Computed values

We ran LDA on MnFe (Pm-3m, cubic) (remark: doubtful: the average over energy may be far from the value at the Fermi level itself, and can even change the other way) and found that its density of states N(E) averaged over approximately E_F ± 0.4 eV is 1.413 states/eV per atom.

When the Mg3SSeTe (11-20) surface (P3m1, trigonal) (film thickness 4.3 Å) is calculated with GGA-PBEsol (remark: doubtful: it includes the strain energy of another functional's geometry), the surface energy is 0.43 J m-2.

When TlInTe5 (I-4) is calculated with PBEsol+SOC, the calculated electronic band gap is 0.33 eV.

We ran PBE+D3(BJ) on the Cu2Al5 (010) surface (P-1, triclinic) (film thickness 17.0 Å) and found that its vacuum work function is 4.21 eV.

We ran GGA-PBEsol on Au2Ag7Sn3 (Amm2, orthorhombic) and found that its lattice parameter along the a axis is 9.385 Å, its lattice parameter b is 3.022 Å, its unit cell dimension c is 15.91 Å, its volumetric mass density is 11.08 g/cm3, its average nearest-neighbour interatomic distance is 2.877 Å and its average distance between Sn and its 12 nearest neighbours is 3.034 Å.

We ran r²SCAN on the Al_Mg defect in beta-magnesium silicide (1 of 32 replaced) (remark: doubtful) and found that its energy of substitution is 0.90 eV.

We ran WC on the (101) surface of TiBrCl (P4/nmm) (10.8 Å film) and found that its net magnetic moment μ is 0.67 Bohr magnetons per atom.

When a sheet of Bi4SSe5 is calculated with PBE0@PBE (remark: doubtful), the E_vac − E_CBM is 4.52 eV.

When the orthorhombic dicobalt silicide (001) surface (film thickness 10.5 Å) is calculated with CHGNet 0.3.0 (machine-learned potential), the surface energy is 1.82 J m-2.

In the lab, Pd (fcc, Fm-3m) shows a mean surface energy of 2.1 J/m². We ran RPBE on the face-centered cubic palladium (111) surface (film thickness 8.9 Å) (remark: doubtful: it includes the strain energy of another functional's geometry) and found that its surface energy is 1.04 J m-2.

When La4CuNiO8 (Cmmm, orthorhombic) is calculated with WC (remark: doubtful), the density of states N(E) averaged over approximately E_F ± 0.4 eV is 0.368 states/eV per atom and the DOS spin polarization near E_F is -44.71 %.

We ran vdW-DF-C09 on LiCdO2 (R-3m) and found that its density of states N(E) averaged over approximately E_F ± 0.2 eV is 1.109 states/eV per atom and its average band velocity magnitude at E_F is 1.957 10⁵ m/s.

We ran GGA-PBEsol on the Sn_Nb defect in NbMo2 (P-3m1, trigonal) (+2.4% (0001) biaxial strain ({111} of the parent cubic lattice), 25% Sn-doped) and found that its density of states N(E) averaged over approximately E_F ± 0.4 eV is 0.626 states/eV per atom.

When bulk Li2CO3 (C2/c) is measured, the optical gap is 7.5 eV (roughly, between 7.1 and 7.6 eV by the onset's assumed shape, at 295 K, by reflection electron energy loss spectroscopy). We ran PBE0@PBE on the (001) surface of zabuyelite (lithium carbonate) (C2/c, monoclinic) (film thickness 8.4 Å) and found that its calculated electronic band gap is 7.49 eV.

We ran HSEsol on the ordered Sc0.5Al0.5N (110) surface (P4/mmm, tetragonal) (film thickness 10.7 Å) and found that its VBM depth below vacuum is 4.34 eV.

When the neutral Vac_Ge defect (site 2 of 3) in Ge5C (I-4m2, tetragonal) (30-atom supercell) is calculated with GGA-PBEsol, the density of states N(E) averaged over approximately E_F ± 0.4 eV is 0.131 states/eV per atom.